Computed values

According to PBEsol, BrI₂In₃ (space group P-6m2) (remark: doubtful) has an orientationally averaged electronic relative permittivity ε_r,∞ of 6.409.
According to PBE, CdCl2-type Cl₂Mg has an orientationally averaged electronic relative permittivity ε_r,∞ of 2.890, a long-wavelength index of refraction (isotropic average) of 1.700 and an optical birefringence (extraordinary minus ordinary) of -0.080. As measured, Cl2Mg (R-3m) has a refractive index of 1.59 (298 K).
At the PBE level, tetragonal perovskite KNbO₃ (+0.75% biaxial strain in the (001) plane) shows an orientationally averaged electronic relative permittivity ε_r,∞ of 6.022, a long-wavelength index of refraction (isotropic average) of 2.454 and an optical birefringence (extraordinary minus ordinary) of -0.105. As measured, unstrained KNbO3 (Amm2) has an electronic permittivity of 4.5 (single crystal, at 1060 nm, square of refractive index at 1.06 um), a refractive index of 2.3 and a size of the birefringence of 0.1478 (single crystal).
At the PBE+D2 level, 3R-MoS₂ (-2% biaxial strain in the (0001) plane) shows an orientationally averaged electronic relative permittivity ε_r,∞ of 12.79. When unstrained MoS2 (P63/mmc) is measured, the electronic permittivity is 6.2 (single crystal, along c, oscillator fit to polarized infrared reflectance).
At the PBE level, vacancy-ordered double perovskite Br₆PtRb₂ (space group Fm-3m) (on the lattice of K2PtBr6) (remark: doubtful) shows an orientationally averaged electronic relative permittivity ε_r,∞ of 3.987 and a long-wavelength index of refraction (isotropic average) of 1.997.
At the LDA level, cubic GaN (+2.4% biaxial strain in the (001) plane) shows an orientationally averaged electronic relative permittivity ε_r,∞ of 6.055. Experiment gives unstrained GaN (zinc blende, F-43m) an electronic permittivity of 5.35 (single crystal, 300 K).
According to PBEsol, InN₂Sc (space group R3m) (remark: doubtful) has an orientationally averaged electronic relative permittivity ε_r,∞ of 7.255 and a long-wavelength index of refraction (isotropic average) of 2.693.
According to PBEsol, tetragonal OSZr (+3% uniaxial strain along [110]) (remark: doubtful) has an orientationally averaged electronic relative permittivity ε_r,∞ of 10.50 and a long-wavelength index of refraction (isotropic average) of 3.240.
At the PBEsol level, rutile O₂Ti (space group P4₂/mnm) (+3% shear strain between [001] and [100]) shows an orientationally averaged electronic relative permittivity ε_r,∞ of 7.971 and a long-wavelength index of refraction (isotropic average) of 2.823. In experiments on unstrained O2Ti (rutile, P42/mnm), the electronic permittivity is 7.37 (weighted mean over directions) and the refractive index is 2.616 (at 589 nm, lower of two principal indices).
At the PBEsol level, BTiN2Cl (space group I-4m2) (on the lattice of BZrN2Cl) (remark: doubtful) shows an orientationally averaged electronic relative permittivity ε_r,∞ of 10.94 and a long-wavelength index of refraction (isotropic average) of 3.308.
According to PBE, AlNbO₆Pb₂ (space group P4/mmm) (+1% biaxial strain in the (001) plane) (remark: doubtful) has an orientationally averaged electronic relative permittivity ε_r,∞ of 7.055.
According to PBE, ILi (space group Fm-3m) has an orientationally averaged electronic relative permittivity ε_r,∞ of 4.130, a long-wavelength index of refraction (isotropic average) of 2.032 and an optical birefringence (extraordinary minus ordinary) of 0.000. As measured, ILi (Fm-3m) has an electronic permittivity of 3.8 and a refractive index of 1.955 (at 589 nm, 298 K).
At the PBE level, GeO₄Si (space group Cmmm) (on the lattice of SnSiO4) (remark: doubtful) shows an orientationally averaged electronic relative permittivity ε_r,∞ of 4.883 and a long-wavelength index of refraction (isotropic average) of 2.210.
At the PBEsol level, elpasolite Cl₆Cs₂InNa (-1.6% biaxial strain in the (001) plane) shows an orientationally averaged electronic relative permittivity ε_r,∞ of 3.012, a long-wavelength index of refraction (isotropic average) of 1.735 and an optical birefringence (extraordinary minus ordinary) of 0.002.
According to PBE, ClNa (space group Fm-3m) (on the lattice of NaBr) has an orientationally averaged electronic relative permittivity ε_r,∞ of 2.341, a long-wavelength index of refraction (isotropic average) of 1.530 and an optical birefringence (extraordinary minus ordinary) of 0.000. Experimentally, unstrained ClNa (cubic, Fm-3m) has an electronic permittivity of 2.25. Experimentally, unstrained ClNa (rock salt, Fm-3m) has a refractive index of 1.54 (at 2000 nm).
At the PBE level, CdCl₃Cs (space group R3m) (on the lattice of CsGeCl3) shows an orientationally averaged electronic relative permittivity ε_r,∞ of 3.451, a long-wavelength index of refraction (isotropic average) of 1.858 and an optical birefringence (extraordinary minus ordinary) of 0.000. As measured, unstrained CdCl3Cs (P63/mmc) has a refractive index of 1.75 (at 589 nm, along c, grain immersion in white light).
According to PBE, BaHfO₆SnTi (space group F-43m) has an orientationally averaged electronic relative permittivity ε_r,∞ of 6.875.
According to PBEsol, CdMgTe₂ (space group P3m1) (remark: doubtful) has an orientationally averaged electronic relative permittivity ε_r,∞ of 6.927 and a long-wavelength index of refraction (isotropic average) of 2.632.
At the PBE+D3(BJ) level, PdSO (space group R3m) (remark: doubtful) shows an orientationally averaged electronic relative permittivity ε_r,∞ of 14.34.
At the PBE+D3(BJ) level, TiSiS4 (space group P-4m2) (remark: doubtful) shows an orientationally averaged electronic relative permittivity ε_r,∞ of 7.003 and a long-wavelength index of refraction (isotropic average) of 2.646.
At the PBE+D3(BJ) level, beta-CSi shows an orientationally averaged electronic relative permittivity ε_r,∞ of 6.983, a long-wavelength index of refraction (isotropic average) of 2.643 and an optical birefringence (extraordinary minus ordinary) of 0.000. Experimentally, it has an electronic permittivity of 6.52 (3C, index squared extrapolated to zero photon energy, refractive index extrapolation) and a refractive index of 2.647 (β, at 589 nm). Experimentally, CSi (hexagonal (synthetic moissanite), P63mc) has a size of the birefringence of 0.043 (single crystal, at 589 nm).
At the PBEsol level, GeO₄Sn (space group I4₁md) (+3% biaxial strain in the (001) plane) (remark: doubtful) shows an orientationally averaged electronic relative permittivity ε_r,∞ of 4.750 and a long-wavelength index of refraction (isotropic average) of 2.179.
At the PBEsol level, AlInN₂ (space group P3m1) (-1.5% uniaxial strain along [0001]) (remark: doubtful) shows an orientationally averaged electronic relative permittivity ε_r,∞ of 6.258.
According to PBEsol, zinc-blende CdS (space group F-43m) (-1.5% biaxial strain in the (110) plane) (remark: doubtful) has an orientationally averaged electronic relative permittivity ε_r,∞ of 6.433 and a long-wavelength index of refraction (isotropic average) of 2.536. In the lab, unstrained CdS (hawleyite, F-43m) shows a refractive index of 2.5 (at 589 nm). In the lab, unstrained CdS (zincblende, F-43m) shows an electronic permittivity of 5.27.
At the PBE+D3(BJ) level, A-La₂O₃ shows an orientationally averaged electronic relative permittivity ε_r,∞ of 4.792, a long-wavelength index of refraction (isotropic average) of 2.189 and an optical birefringence (extraordinary minus ordinary) of -0.018. In experiments on it, the electronic permittivity is 4 (refractive index squared) and the refractive index is 2.03 (at 589 nm).
At the PBEsol level, O₄SiZr (space group I4₁/amd) (-4.5% uniaxial strain along [110], other dimensions held) shows an orientationally averaged electronic relative permittivity ε_r,∞ of 4.207 and a long-wavelength index of refraction (isotropic average) of 2.051. As measured, unstrained O4SiZr (zircon, I41/amd) has an electronic permittivity of 3.84 (at optical frequencies, approximate) and a refractive index of 1.95 (average).
According to PBEsol, AsCaIMg (space group Pmm2) (+3% biaxial strain in the (001) plane, other dimensions held) (remark: doubtful) has an orientationally averaged electronic relative permittivity ε_r,∞ of 5.434 and a long-wavelength index of refraction (isotropic average) of 2.331.
According to PBEsol+D3(BJ), cubic InP (space group F-43m) (remark: doubtful) has an orientationally averaged electronic relative permittivity ε_r,∞ of 11.43 and a long-wavelength index of refraction (isotropic average) of 3.380. When InP (F-43m) is measured, the electronic permittivity is 9.61 (300 K) and the refractive index is 3.549 (at 619.9 nm, spectroscopic ellipsometry).
At the PBE level, CdHg₂Te₃ (space group C2) (remark: doubtful) shows an orientationally averaged electronic relative permittivity ε_r,∞ of 11.76 and a long-wavelength index of refraction (isotropic average) of 3.429.
At the PBEsol level, Cu4OS (space group P-43m) (+2% uniaxial strain along [111], other dimensions held) (remark: doubtful) shows an orientationally averaged electronic relative permittivity ε_r,∞ of 9.533 and a long-wavelength index of refraction (isotropic average) of 3.088.
According to LDA, LiNaS₂ (space group P6₃/mmc) (remark: doubtful) has an orientationally averaged electronic relative permittivity ε_r,∞ of 4.797.
According to PBE, CdS₂Zn (space group P3m1) (-0.75% uniaxial strain along [1-100]) (remark: doubtful) has an orientationally averaged electronic relative permittivity ε_r,∞ of 6.036 and a long-wavelength index of refraction (isotropic average) of 2.457.